Calculated properties

According to GFN1-xTB (tight binding), zinc-blende Si0.5Ge0.5 has a mean atomic volume of 23.1 Å3/atom. At the GGA-PBE level, Zn3CdS2Se2 (space group P3m1) shows a length of lattice vector a of 4.015 Å, a length of lattice vector c of 13.32 Å, a crystal density of 4.740 g/cm^3, an average nearest-neighbor distance of 2.441 Å and a minimum distance between any two atoms of 2.364 Å. According to GGA-PBEsol, the (001) surface of CaMgO4 (space group P21/c) (5.2 Å film) has a surface formation energy of 0.70 J m-2. At the EAM (force field) level, L12 AgAu3 (space group Pm-3m) shows a G_VRH of 32.22 GPa, a Hill-averaged Young's modulus of 90.43 GPa, a max. Γ phonon freq. (computed cell) of 149.3 cm-1, a ΔH_mix from the Fm-3m end members Ag and Au of -3.974 meV/atom, a ν_VRH of 0.403 and a polycrystalline longitudinal sound velocity of 3.395 km/s. According to TASK, Zn substituting for Mn (site 1 of 2) in Mn3O4 (space group I41/amd) (16.7% Zn) (remark: not the ground state) has a computed largest energy gap near the Fermi level of 0.483 eV and a computed highest occupied to lowest unoccupied eigenvalue gap of 0.483 eV. At the PET-OMAD-S (machine-learned potential) level, a neutral missing Te atom (site 3 of 4) in Mo3WS4Te4 (space group P3m1) (36-atom cell, from the pure elements) (remark: doubtful: it includes the strain energy of another functional's geometry) shows a formation energy E_f of 2.44 eV. According to HSE, TiSiC2 (space group R3m) has a computed minimum direct band gap of 2.220 eV. According to LDA, the AlInAsSb (11-20) surface (space group P3m1) (8.7 Å film) has an electron affinity χ of 4.03 eV. According to MACE-MPA-0 (machine-learned potential), ordered HgS0.5Te0.5 (space group Pmn21) has a mean atomic volume of 32.0 Å3/atom. At the vdW-DF-C09 level, ZrHfGe2Si2 (space group C2) shows a mean density of states in a window of roughly ±0.4 eV centred on E_F of 0.337 states/eV per atom. According to revTPSS, a neutral Te vacancy in LaSbTe (space group P4/nmm) (24-atom cell, from the pure elements) (remark: doubtful: it includes the strain energy of another functional's geometry) has a formation energy E_f of 2.78 eV. According to GLLB-SC, ordered In0.5Al0.5N (space group Pmc21) has a harmonic average of the effective mass of holes over crystal directions of 0.652 mₑ. According to GGA-PBEsol, ordered Sc0.8Al0.2N (space group Immm) has a bulk modulus B_0 of 218 GPa. According to revPBE, a two-dimensional structure of ordered MoTe1.5Se0.5 has a mean density of states in a window of roughly ±0.4 eV centred on E_F of 0.274 states/eV per atom. According to LDA, CrFeS2 (space group P-3m1) has a mean density of states in a window of roughly ±0.4 eV centred on E_F of 1.106 states/eV per atom and a largest local spin magnetic moment μ_spin of 2.843 Bohr magnetons. According to GGA-PBEsol, substitutional Bi on the Te site in a sheet of HfSTe (1 in 12) has a length of lattice vector a of 3.713 Å, a thickness between the outermost atoms of 3.433 Å, an average distance from the impurity site to the 3 nearest atoms of 3.039 Å and a change in the in-plane area per atom of -1.019 %. At the GGA-PBEsol level, the TaSiC2 (11-20) surface (space group P3m1) (4.8 Å film) shows a computed electronic band gap of 0.00 eV. At the GGA-PBEsol level, the InNi2Sb (100) surface (space group Pmn21) (7.6 Å film) shows an E_vac − E_F of 4.54 eV. According to HSE06@PBE, the ordered Cs0.5Rb0.5Cl (110) surface (space group P4/mmm) (6.7 Å film) has a valence band maximum below the vacuum level of 6.73 eV. At the HSE06@PBE level, a two-dimensional structure of α-PtO2 (space group P-3m1) (3 layers) shows a computed electronic band gap of 2.92 eV. Experimentally, PtO2 (P-3m1) has a band gap of 1.8 eV (nanostructure, quoted from Jin et al.). At the GGA-PBE level, Ta2AsP (space group Imm2) shows a ΔH_f of -0.74 eV per atom. At the LDA level, the (110) surface of half-Heusler NiMnSb (space group F-43m) (8.2 Å film) shows a mean density of states in a window of roughly ±0.2 eV centred on E_F of 0.404 states/eV per atom and a largest local spin magnetic moment μ_spin of 3.972 Bohr magnetons. According to MACE-MPA-0 (machine-learned potential), AlCuRhNi (space group Pmm2) has a G_VRH of 58.58 GPa, a Hill-averaged Young's modulus of 156.9 GPa, a ν_VRH of 0.339, a polycrystalline longitudinal sound velocity of 5.398 km/s, a polycrystalline shear wave velocity of 2.663 km/s and a θ_D^el of 381.8 K. At the LDA level, substitutional Zn on the Co site in fluorite-type CoSi2 (1 in 8) shows a length of lattice vector a of 5.329 Å, an average distance from the impurity site to the 8 nearest atoms of 2.431 Å and a relative change in mean atomic volume of 2.410 %.